compound & symmetry & system & experiment & theory & calculated E$_g$^dir [eV] \\
\hline
Sn2Ge2S3Te & - & sheet & - & rev-vdW-DF2 & 0.893 \\
wurtzite GaP & P6$_3$mc, #186 & (10-10) biaxial strain, ε = -1% & GaP (P63mc): band gap = 2.19 eV (nanostructure, film, 10 K, photoluminescence excitation) & HSE06@PBE & 2.062 \\
Ge2SnN4 & P21/m & - & - & PBE+rVV10L & 0.863 \\
tetragonal Au$_2$GaAlS$_4$ & I-4, #82 & at p = 6 GPa & - & DFT (LDA) & 0.670 \\
CuPt-ordered InP$_{0.5}$As$_{0.5}$ & R3m, #160 & (0001) biaxial strain, ε = -1.5% & - & rSCAN & 0.328 \\
orthorhombic tridymite (SiO2) & C2221 & - & SiO2 (P42/mnm): optical gap = 8.75 eV (single crystal, 290 K, optical absorption threshold) & GW (G₀W₀@PBE) & 8.659 \\
Sn2Se3S & Cm & - & - & PBE0@PBE & 2.107 \\
w-InN & - & - & band gap = 0.7 eV (approximate) & B3PW91 & 0.799 \\